Calculated properties

Na3MnCl6 (space group P21/c)
functional: r2SCAN+U
E_form: -1.74 eV/atom

MnCoS2 (space group P3m1, trigonal)
functional: r2SCAN+rVV10
E_form: -0.76 eV/atom

GaFeSr2O5 (space group Ima2, orthorhombic), element: O
functional: r2SCAN+U
average binding energy Eb of O in the voids of the host lattice: -0.11 eV/atom
ΔV/V0 on O insertion: 7.1 %
incorporated O content x (atoms/f.u.): 1
E_hull of the O-filled phase (that phase excluded from the hull): 52 meV/atom

MoVFeO7 (space group P-1, triclinic)
functional: DFT-r2SCAN
net spin moment: 0.00 μB/atom

iron(II) oxide (space group I-4m2, tetragonal)
functional: r2SCAN+U
maximum magnetic moment on an individual atom: 3.27 μB
spontaneous magnetization: 0.00 T
energy gain of the FM state over the most stable alternative spin configuration: -151 meV per magnetic atom
experiment: FeO (Fm-3m): ordered moment = 4.03 μB (for Fe, for the composition Fe₀.₉₉O, at 8 K, by neutron diffraction, on a powder)

LaBe2H7 (space group Pa-3)
functional: DFT-r2SCAN
formation energy ΔEcp relative to the most competing phases: 47 meV/atom

Ti2VGeB4 (space group P3m1)
functional: DFT-r2SCAN
E_form: -0.88 eV/atom

Sn2Cs2S5 (space group I-42m, tetragonal)
functional: r2SCAN+rVV10
theoretical density: 3.53 g/cc
formation energy ΔEcp relative to the most competing phases: 56 meV/atom
cohesive energy Ec: 3.54 eV/atom

Tm6O7Se2 (space group P-3m1)
functional: DFT-r2SCAN
theoretical density: 9.42 g/cc
formation energy ΔEcp relative to the most competing phases: 37 meV/atom

Fe4Na3O7 (space group P1, triclinic), transition: Néel
functional: r2SCAN+U fit to orders, Monte Carlo
T_N (fit to magnetic configurations): 564 K

MnSm2N3 (space group Immm, orthorhombic)
functional: DFT-PBE
remark: 4f moments left out
net spin moment: 0.00 μB/atom

manganese(III) hydroxide (space group P1, triclinic)
functional: r2SCAN+U+rVV10
E_form: -1.40 eV/atom
experiment: Mn(OH)3 (phase not stated): formation enthalpy = -221 kcal/mol (298 K)

CsMn2P2O8 (space group I-4, tetragonal)
functional: DFT-r2SCAN
E_form: -2.29 eV/atom

TlCs2AsBr6 (space group Fm-3m, cubic)
functional: r2SCAN+rVV10
calculated smallest direct gap: 1.02 eV

Ti3Li3As4 (space group P-3m1, trigonal)
functional: DFT-r2SCAN
E_form: -0.85 eV/atom

Ag3LiO2 (space group Ibam, orthorhombic)
functional: DFT-PBE
average volume per atom: 14.5 Å^3/atom
experiment: volume = 14.10 Å³/atom (diffraction)